rock-salt tantalum carbide was studied in vdW-DF-cx, where its polycrystalline shear modulus G equals 228 GPa, its orientation-averaged Young's modulus equals 560 GPa, its effective isotropic Poisson ratio equals 0.227, its elastic stiffness coefficient c11 equals 776 GPa, its elastic stiffness coefficient c12 equals 125 GPa and its elastic stiffness coefficient c13 equals 125 GPa. Experimentally, it has a shear modulus of 216 GPa (room-temperature experiment of Brown et al. 1966), a Young's modulus of 537 GPa (room-temperature experiment of Brown et al. 1966), a Poisson's ratio of 0.24 (face centered cubic), a C11 of 550 GPa (B1, single crystal, neutron data) and a C12 of 150 GPa (B1, single crystal, neutron data). Within B3LYP, CdCl2-type NiI2 in R-3m (remark: it relaxed far from the starting structure) is found to have a unit cell dimension a of 4.061 angstrom and a unit-cell parameter c of 29.328 angstrom. Measurements on NiI2 (R-3m) find a = 3.895, c = 19.63 Å (CdCl2 type, X-ray diffraction). KBH4 in P42/nmc was studied in MS2, where its unit cell dimension a equals 4.679 angstrom and its unit-cell parameter c equals 6.557 angstrom. As measured, it has a = 4.684, c = 6.571 Å (low-temperature tetragonal, below 197 K). Within rev-vdW-DF2, δ′-LiAl3 in Pm-3m is found to have a unit cell dimension a of 4.020 angstrom. As measured, LiAl3 (Pm-3m) has a = 4.01 Å (δ' (L1_2), precipitate in Al-Li alloys).